Pb7Te6I2 (P-1) was studied in DFT (PBEsol), where its volume equals 35.8 Å3/atom. Ti3Te (Fm-3m) was studied in DFT (r2SCAN), where its volume equals 17.6 Å3/atom. Cs2PtH6 (Fm-3m) was studied in DFT (r2SCAN), where its density ρ equals 4.29 g/cm3, its energy above the convex hull of competing phases equals -97 meV per atom and its cohesive energy per atom equals 2.82 eV per atom. Within DFT (r2SCAN), Rb2CuVS4 (Fddd) is found to have a total magnetic moment per atom of 0.00 Bohr magnetons per atom. La2Si2O7 (C2/m) was studied in DFT (r2SCAN), where its density ρ equals 4.58 g/cm3 and its cohesive energy per atom equals 6.80 eV per atom. When La2Si2O7 (type G (pseudo-orthorhombic, P21/n), P21/c) is measured, the density is 4.61 g/cm³ (powder, 293 K, pycnometer). Cs2BiCuI6 (R3m) was studied in hybrid DFT (HSE06), where its calculated bandgap energy equals 2.39 eV. Within hybrid DFT (HSE06), Li3BO3 (R3c) is found to have a calculated bandgap energy of 6.57 eV. Within r2SCAN+U, Li3Cr2O5 (C2/m) is found to have a site magnetic moment (max.) of 2.28 μ_B, a J_s of 0.00 T and an energy advantage of parallel spin alignment over the best alternative arrangement of -2 meV per magnetic atom. Within G₀W₀@r2SCAN (with r2SCAN's spin-orbit coupling added), Sr2LuTaO6 (R-3) is found to have a smallest direct bandgap in single-shot GW (G₀W₀) with spin–orbit effects of 5.70 eV and a calculated difference between the direct and fundamental band gaps (G0W0+SOC) of 0.22 eV. Si4H11Cl3 (P1) was studied in r2SCAN+D4, where its volume equals 16.4 Å3/atom. TiVC2 (Fd-3m) was studied in the RPA on formation and cohesion (on PBEsol's orbitals) (remark: from hcp Ti), where its energy of formation from the elements within the RPA equals -0.71 eV per atom. Within DFT (r2SCAN), Th3Ni2PtAl3 (P-62m) is found to have a density ρ of 10.07 g/cm3, a cohesive energy per atom of 5.62 eV per atom and a N(E_F) of 0.359 per eV per atom. Within DFT (r2SCAN), Cs2ZrF6 (P-3m1) is found to have a volume of 19.6 Å3/atom. In experiments on it, the volume is 19.81 Å³/atom (diffraction). Within hybrid DFT (HSE06), Tl2HgSiS4 (I-42m) is found to have a calculated smallest direct gap of 1.71 eV and a calculated SOC-corrected band gap of 1.48 eV. Within DFT (r2SCAN), pyrochlore La2Hf2O7 (Fd-3m) is found to have a density ρ of 7.93 g/cm3, an energy above the convex hull of competing phases of -70 meV per atom and a cohesive energy per atom of 7.53 eV per atom. As measured, it has a density of 7.84 g/cm³ (pyrochlore). K2NiF4-type K2FeF4 was studied in r2SCAN+rVV10, where its density ρ equals 3.19 g/cm3, its energy above the convex hull of competing phases equals 24 meV per atom and its cohesive energy per atom equals 4.27 eV per atom. Within r2SCAN+rVV10, zabuyelite (Li2CO3) (C2/c) is found to have a total magnetic moment per atom of 0.00 Bohr magnetons per atom. Within DFT (r2SCAN), KTcO(PO4) (C2/m) is found to have a calculated smallest direct gap of 1.30 eV. LaTaN3 (Pbam) was studied in DFT (r2SCAN), where its volume equals 13.7 Å3/atom. Within DFT (r2SCAN), Li3Mn4Ni4Ge4 (P-43m) is found to have a site magnetic moment (max.) of 3.66 μ_B, a J_s of 0.93 T, an abs((N_↑ − N_↓)/(N_↑ + N_↓)) at E_F of 43 % and an energy advantage of parallel spin alignment over the best alternative arrangement of 180 meV per magnetic atom. Within PBE force theorem, Monte Carlo, Co6P (P4/mmm) (transition: Curie) is found to have a Curie temperature T_C from force-theorem exchange parameters of 805 K. NaLi3(SO4)2 (P1) was studied in hybrid DFT (HSE06), where its volume equals 12.3 Å3/atom. LaBiIrO6 (P-1) was studied in DFT (r2SCAN), where its formation energy equals -1.72 eV per atom. Within hybrid DFT (HSE06), ClO2F (Cm) is found to have a calculated bandgap energy of 4.46 eV.